DFT results

LuNbO4 (P2_1) / r2SCAN (remark: doubtful: it includes the strain energy of another functional's geometry) / formation enthalpy: -3.48 eV atom⁻¹
CsKCa2Sb2 (Pmmm) / SCAN / density of states within about 0.2 eV of the Fermi energy: 0.242 states/eV per atom
YScIn2N4 (Pmm2) / PBE / unit cell dimension a: 3.351 Å / unit-cell parameter b: 4.744 Å / lattice parameter c: 6.576 Å / theoretical density: 6.665 g/cm3 / mean distance to the closest neighbouring atom: 2.316 Å / shortest Sc–neighbor distance in the first coordination shell: 2.269 Å
B2S2Te (I4_1md), -3.6% uniaxial strain along [110], other dimensions held / HSE06 / calculated minimum direct band gap: 2.530 eV
InAlO3 (R3m), -1% biaxial strain in the (11-20) plane / AM05 / strain-induced change in total energy: 2.024 meV atom⁻¹ / average in-plane stress (tensile positive): -2.929 GPa
MgCr2O4 (Fd-3m), -1.6% uniaxial strain along [111] / PET-OMat-S (machine-learned potential) (remark: not the ground state) / strain-induced change in total energy: 2.139 meV atom⁻¹ / uniaxial stress (tension positive): -3.907 GPa
rhombohedral BaTiO3 (R3m) / HSE06 / calculated minimum direct band gap: 3.960 eV [experimental value: BaTiO3 (P4mm): smallest direct gap 3.05 eV (298 K, optical absorption)]
WO2, nanosheet / HSE06 / calculated energy gap: 2.11 eV
In2YAlN4 (Ama2) / LDA / electron band mass: 0.14 m_0
RuNiAgAl (F-43m) / PBE / bulk modulus B0: 166 GPa
MnBiGaTe4, nanosheet / PBE / magnetic moment per atom: 0.64 μB per atom
A15 V3Pb / AM05 / density of states within about 0.2 eV of the Fermi energy: 1.480 states/eV per atom
Y2PF3 (Cmmm) / GLLB-SC (remark: doubtful) / hole effective mass mh* harmonically averaged over directions: 3.199 m_0
Cu2NiSn (Pm), -1% uniaxial strain along [100] / PBEsol / maximum first-shell bond length around copper: 2.818 Å / average lateral strain: 0.356 %
cuprite Cu2O / PBE+D3(BJ) / Poisson's ratio (Hill): 0.479 / aggregate compressional wave velocity VP: 4.503 km/s / isotropic aggregate VS: 0.900 km/s / θD^el: 129.9 K [experimental value: Poisson's ratio 0.454 (single crystal, ultrasonic), longitudinal speed of sound 4.5 km/s (single crystal), Debye temperature 185 K (cuprite, low-temperature limit)]
CoBr2, sheet / LDA / lowest ω_opt(Γ) (< 0 if imaginary): 92.03 cm-1
TiHfGe2Si2 (C2) / LDA (remark: doubtful: it includes the strain energy of another functional's geometry) / formation enthalpy: -0.54 eV atom⁻¹
Mg3ZnO4 (Cmmm) / HSE06 / calculated energy gap: 5.22 eV
TiSnTaS6 (P3m1) / r2SCAN (remark: doubtful: it includes the strain energy of another functional's geometry) / formation enthalpy: -1.05 eV atom⁻¹
tetragonal WSi2 (I4/mmm), -3.6% biaxial strain in the (001) plane / r2SCAN / density of states within about 0.2 eV of the Fermi energy: 0.080 states/eV per atom / strain-induced change in total energy: 64.12 meV atom⁻¹ / average in-plane stress (tensile positive): -22.65 GPa
Pb2ZrRuO6 (P4/mmm) / PBE / density of states within about 0.2 eV of the Fermi energy: 0.319 states/eV per atom / electron spin polarization in an energy window around EF: -18.84 % / largest atomic spin magnetic moment: 1.141 μ_B
NbO2 (I4_1/amd) / LDA / formation enthalpy: -2.95 eV atom⁻¹ [experimental value: NbO2 (I41/a): formation enthalpy -796 kJ/mol (298 K, thermochemical tables)]
WMoTe4, nanosheet / HSEsol / electron affinity: 3.54 eV
Ga2AlAs3 (Imm2) / PBEsol (remark: without LO-TO splitting) / ω_max(Γ): 356 cm-1
tetradymite-type Sb2SeTe2, +1.5% biaxial strain in the (0001) plane / MACE-MPA-0+D3(BJ) (machine-learned potential) (remark: without LO-TO splitting) / ω_max(Γ): 175 cm-1 [experimental value: unstrained Sb2SeTe2 (rhombohedral tetradymite-type, R-3m): highest zone-centre phonon 168 cm⁻¹ (300 K, polarised micro-Raman)]
wurtzite InN (P63mc) / r2SCAN (remark: doubtful: it includes the strain energy of another functional's geometry) / formation enthalpy: -0.09 eV atom⁻¹ [experimental value: formation enthalpy -21 kJ/mol (wurtzite, 298 K)]
Hg3SeTe2 (P-3m1) / optB88-vdW / volume per atom: 27.4 Å³ per atom
MoReS4, nanosheet, +1% uniaxial strain along a shortest lattice vector / PBEsol / lowest ω_opt(Γ) (< 0 if imaginary): 107.1 cm-1
cubic PbTiO3 / PBE / bulk modulus B0: 172 GPa [experimental value: PbTiO3 (P4mm): bulk modulus 81.56 GPa]
CO2 (P6222) / PBEsol / volume per atom: 8.1 Å³ per atom [experimental value: CO2 (Pa-3): volume 14.82 Å³/atom (150 K, diffraction)]
GaAl3N4 (C2/m), +1% biaxial strain in the (001) plane / PBEsol / maximum first-shell bond length around gallium: 1.928 Å / relative change in the (001) interplanar spacing: -0.597 %
CaFe2ZrO6 (R3) / PBE / theoretical density: 4.968 g/cm3 / mean distance to the closest neighbouring atom: 2.004 Å / unit cell dimension a: 5.458 Å / lattice parameter c: 13.17 Å / average nearest-neighbor distance at the 3-coordinate Ca site: 2.261 Å